wurtzite cadmium telluride [P6₃mc, No. 186], ε_[0001] = -1%, uniaxial; PBEsol (remark: without LO-TO splitting); highest phonon wavenumber at q = 0 (without LO–TO splitting): 147 cm-1; vs experiment: unstrained CdTe (F-43m): highest zone-centre phonon = 141 cm⁻¹ (Raman scattering)
Ag₅Cu [P4/mmm, No. 123]; EAM (force field) (remark: without LO-TO splitting); highest phonon wavenumber at q = 0 (without LO–TO splitting): 192 cm-1
Fe₂NiRe [P4/mmm, No. 123], under 2.5 GPa pressure; PET-OMat-S (machine-learned potential) (remark: doubtful: it relaxed to a cell whose proportions differ from the given one's by over 8%; without LO-TO splitting); highest phonon wavenumber at q = 0 (without LO–TO splitting): 259 cm-1
GeIrTi [F4̄3m, No. 216]; HSE06; B_0: 182 GPa
Ba₂MnO₃ [Immm, No. 71]; r²SCAN+rVV10; magnetic moment: 0.6 Bohr magnetons per atom
yttrium(III) selenide [C2/m, No. 12], -3% (001) biaxial strain; mBJ; calculated energy band gap: 1.7 eV
Cd₄Se₃SnTe₂ [R3m, No. 160]; r2SCAN; calculated energy band gap: 0.0 eV
Ni2Cu2Sn [I4mm]; r2SCAN (remark: without LO-TO splitting); highest phonon wavenumber at q = 0 (without LO–TO splitting): 231 cm-1
Pb₂SSe₂Sn [Imm2, No. 44]; HSE06; V/N: 28 A^3/atom
VNi6Bi [P4/mmm], -3% biaxial strain in the (001) plane, other dimensions held; PBEsol; lowest zone-centre optic mode frequency (negative when imaginary): 61.30 cm-1
CuLi₃ [Fm3̄m, No. 225]; rMS-RPBEl; V/N: 16 A^3/atom
rubidium selenide [Fdd2, No. 43]; PBEsol+D3; V/N: 39 A^3/atom; vs experiment: Rb2Se (Fm-3m): volume = 42.97 Å³/atom (diffraction)